HSE06 hybrid DFT run on W₃Si₂ (P4/mbm), in the unit cell of Nb₃Si₂ finished: bulk modulus B = 172 GPa
HSE06 hybrid DFT run on AsS₂ (P-3m1) finished: theoretical band gap E_g = 0.00 eV
DFT-LDA run on WFe2Ni (P4/mmm) (remark: doubtful: it includes the strain energy of another functional's geometry) finished: formation energy = -0.11 eV atom⁻¹
GFN1-xTB (tight binding) run on Si₃C₄ (C2/m) finished: theoretical smallest valence-to-conduction band gap at the same k-point = 1.815 eV
MACE-MPA-0 (machine-learned potential) run on MgCdSi2As4 (I-4) (remark: without LO-TO splitting) finished: ω_max(Γ) = 355 1/cm
GGA-PBEsol run on Fe₂Co₃Pt (P-3m1), +2.4% uniaxial strain parallel to [0001] finished: theoretical band gap E_g = 0.00 eV
HSE06 hybrid DFT run on Pb₂Lu₂ZnW₂O₁₂ (R-3) finished: theoretical band gap E_g = 3.70 eV
optB88-vdW run on Sc6Ru4FeCo (P4/mmm), +1% uniaxial strain along [100] finished: density of electronic states g(E) within roughly 0.4 eV on either side of the Fermi level = 0.844 states/eV per atom, spin polarization P close to the Fermi level = -22.99 %, highest spin moment of any atom = 1.478 μ_B
MS-B86bl run on NaAg₂AlF₆ (Fm-3m) finished: formation energy = -2.21 eV atom⁻¹
PET-OMAD-S (machine-learned potential) run on Pt₇Al (Fm-3m) finished: bulk modulus B = 249 GPa
GGA-PBEsol run on Pr₂Ti₂O₅S₂ (I4/mmm) finished: density of electronic states g(E) within roughly 0.4 eV on either side of the Fermi level = 1.157 states/eV per atom, spin polarization P close to the Fermi level = 90.51 %, highest spin moment of any atom = 1.810 μ_B
GGA-PBEsol run on GdAgOSe (P4/nmm) finished: atomic volume = 17.9 Å³/atom
rev-vdW-DF2 run on Cl (Cmce) finished: atomic volume = 25.9 Å³/atom; vs experiment: volume 27.53 Å³/atom (22 K, diffraction)
SCAN run on Ti₄SnC₂Se (P-6m2), at 10 GPa finished: density of electronic states g(E) within roughly 0.2 eV on either side of the Fermi level = 0.397 states/eV per atom
rev-vdW-DF2 run on ordered SnS₁.₅Te₀.₅ (P3m1), +3% uniaxial strain parallel to [1-100] finished: atomic volume = 25.4 Å³/atom
rSCAN run on YSc3O6 (R-3) finished: atomic volume = 13.2 Å³/atom
rSCAN run on rock-salt GaTe (Fm-3m), +1.5% uniaxial strain along [001] finished: density of electronic states g(E) within roughly 0.2 eV on either side of the Fermi level = 0.400 states/eV per atom, Fermi velocity averaged over the Fermi surface = 11.15 10⁵ m/s, E_strained − E_unstrained = 0.850 meV/atom, uniaxial tensile stress (negative in compression) = 0.974 GPa
AM05 run on Ti₃Ru (Fm-3m) finished: density of electronic states g(E) within roughly 0.2 eV on either side of the Fermi level = 1.770 states/eV per atom, Fermi velocity averaged over the Fermi surface = 3.098 10⁵ m/s, highest spin moment of any atom = 0.000 μ_B
r2SCAN meta-GGA run on Mg₂Ge₂P₃As (C2), P1 chemical order, 67% hetero-pairs finished: lattice constant a = 12.20 Å, cell length b = 5.834 Å, lattice constant c = 5.794 Å, density = 3.312 g/cm3, average nearest-neighbour interatomic distance = 2.396 Å
SCAN run on CdIr₂Ga₂ (P4/mbm) finished: theoretical band gap E_g = 0.00 eV
MS2 run on ScNbBi (I4/mmm) finished: density of electronic states g(E) within roughly 0.2 eV on either side of the Fermi level = 0.690 states/eV per atom
HSE06+D3 run on W₂MoSe₆ (P-6m2), biaxially strained by +1.5% in the (0001) plane finished: atomic volume = 21.3 Å³/atom
HSE06 hybrid DFT run on Pb₂MgZnSe₄ (Pmmm) finished: density of electronic states g(E) within roughly 0.2 eV on either side of the Fermi level = 0.084 states/eV per atom
SevenNet-l3i5 (machine-learned potential) run on Ru₆Al₅Si (Cmmm) (remark: without LO-TO splitting) finished: ω_max(Γ) = 359 1/cm
GGA-PBEsol run on Na₂MnS₂ (Ibam), in the unit cell of Na₂CoS₂ finished: magnetic moment = 0.98 μB/atom
LAK run on ordered Sn₀.₅Ge₁.₅C (P3m1) finished: density of electronic states g(E) within roughly 0.2 eV on either side of the Fermi level = 0.097 states/eV per atom
GGA-PBEsol run on Sr₂Zn₃Ga₄Pb (P-4m2), +0.8% uniaxial strain parallel to [110] finished: theoretical band gap E_g = 0.00 eV
r2SCAN meta-GGA run on CdIn₂SnAs₃P (Cm), Cm chemical order, 50% hetero-pairs finished: formation energy = -0.27 eV atom⁻¹
WC run on Ni₂PdCu₆Sn₃ (Imm2), at 20 GPa finished: density of electronic states g(E) within roughly 0.4 eV on either side of the Fermi level = 0.394 states/eV per atom
LDA+U run on ordered Zr₀.₅Ti₀.₅O₂ (I4₁md), at 12 GPa finished: theoretical band gap E_g = 2.72 eV; vs experiment: Zr0.5Ti0.5O2 (alloy, Pbcn) at ambient pressure: band gap 3.65 eV (diffuse reflectance at room temperature)
HSE06 hybrid DFT run on InScGe₂O₇ (C2) finished: m_e* = 0.38 m_0
r²SCAN+rVV10 run on NbWMoS6 (Cm), on the lattice of NbWMoSe6 finished: average nearest-neighbour interatomic distance = 2.440 Å, average S-site bond length (3 nearest neighbors) = 2.460 Å